Calculated properties

compound & symmetry & system & method & remark & result & experimental value \\
\hline
Mg2Hg4Te3Se3 & P1 & - & LDA & doubtful: it includes the strain energy of another functional's geometry & formation energy from the elements -0.4 eV per atom & - \\
monoclinic AgAl & P2/m & - & r²SCAN & - & total EPC strength λ 0.407; mean free path l_e of conduction electrons at 300 K 12.04 nm & - \\
NaInSe2 & P-3m1 & -1% biaxial strain in the (0001) plane & HSE06 & - & computed VBM–CBM gap 2.0 eV & - \\
cubic RhSbSe & P2₁3 & at 10 gigapascals & PBEsol & without LO-TO splitting & highest phonon wavenumber at q = 0 (without LO–TO splitting) 277 cm⁻¹ & - \\
Ti2NP & P63/mmc & - & r²SCAN & - & basal-plane resistivity due to electron-phonon scattering at 300 K 21.64 μΩ·cm; phonon-limited electrical resistivity ρ_c at 300 K 21.19 μΩ·cm; total EPC strength λ 0.148; mean free path l_e of conduction electrons at 300 K 14.92 nm & - \\
tetragonal NbVF₆ & I4/mmm & (001)-plane biaxial strain: +4.5% & v2-sregTM & - & computed VBM–CBM gap 0.4 eV & - \\
orthorhombic Ca₆HfSe₅S₃ & Fmm2 & - & MACE-MPA-0 (machine-learned potential) & - & mean atomic volume 27 A^3/atom & - \\
rhombohedral HgCd₄STe₄ & R3m & +1.6% biaxial strain parallel to (0001), zero out-of-plane strain & Stillinger-Weber (force field) & - & lowest q = 0 optical phonon frequency ν_opt (minus sign if imaginary) 28.86 cm⁻¹ & - \\
SrSn4 & I4/mmm & - & r²SCAN & - & computed VBM–CBM gap 0.0 eV & SrSn4 (Cmcm): band gap = 0 eV (a metal, no gap) \\
monoclinic TlZrS₂Cl & P2₁/m & - & PET-OMat-S (machine-learned potential) & - & arithmetic mean of the Voigt and Reuss shear moduli 14.14 GPa; E_Hill 36.14 GPa; maximum phonon frequency at Γ (simulation cell) 317.1 cm⁻¹; Poisson's ratio (Hill) 0.278; polycrystalline longitudinal sound velocity 3.111 km s⁻¹; isotropic aggregate V_S 1.725 km s⁻¹ & - \\
tetragonal CaIr₂SiGe & I4mm & - & HSE12s & - & lowest q = 0 optical phonon frequency ν_opt (minus sign if imaginary) 129.5 cm⁻¹ & - \\
tetragonal ZrTaSi & I4/mmm & - & GAM & - & mean atomic volume 17 A^3/atom & - \\
monoclinic MgAl₂Se₃S & Cm & - & PBEsol & - & arithmetic mean of the Voigt and Reuss shear moduli 19.79 GPa; E_Hill 51.43 GPa; maximum phonon frequency at Γ (simulation cell) 436.1 cm⁻¹; excess enthalpy over a mechanical mixture of P4̄2m MgAl₂Se₄ and P4̄2m MgAl₂S₄ 3.758 meV atom⁻¹; Poisson's ratio (Hill) 0.299; polycrystalline longitudinal sound velocity 4.484 km s⁻¹ & - \\
tetragonal ScZrS & P4/nmm & - & PBEsol+SOC & doubtful: the cell may not be fully relaxed & D(E) averaged from about 0.2 eV below to about 0.2 eV above E_F 0.705 states/eV per atom & - \\
orthorhombic B₃P₂Sb & Imm2 & - & r2SCANh & - & computed VBM–CBM gap 1.2 eV & - \\
Hg4STe3 & Pmm2 & - & PET-MAD-S 1.6 (machine-learned potential) & - & formation energy from the elements -0.2 eV per atom & - \\
tetragonal BaAgPO₄ & I4̄ & - & HSE06 & - & computed direct band gap 4.494 eV & - \\
HfAuAl & F-43m & - & r²SCAN & without LO-TO splitting & highest phonon wavenumber at q = 0 (without LO–TO splitting) 259 cm⁻¹ & - \\
orthorhombic InAl₃P₄ & Pmm2 & - & PET-OMAD-S+D3(BJ) (machine-learned potential) & - & mean atomic volume 21 A^3/atom & - \\
monoclinic AgGaSe₂O₈ & C2/m & (001)-plane biaxial strain: -3% & PBEsol & - & ε(0) 11 & - \\
rhombohedral Ga₄C₃ & R3̄m & +1.6% biaxial strain parallel to (0001), zero out-of-plane strain & HSE06 & - & lowest q = 0 optical phonon frequency ν_opt (minus sign if imaginary) 97.25 cm⁻¹ & - \\
AgTaF6 & R-3m & - & CAM-B3LYP+SOC & - & computed direct band gap 8.904 eV & - \\
rhombohedral Ca₂CuPt₃ & R3̄m & - & PBEsol & - & mean atomic volume 18 A^3/atom & - \\
Hf4Nb4ZnIn & Cmmm & - & rev-vdW-DF2 & - & mean atomic volume 20 A^3/atom & - \\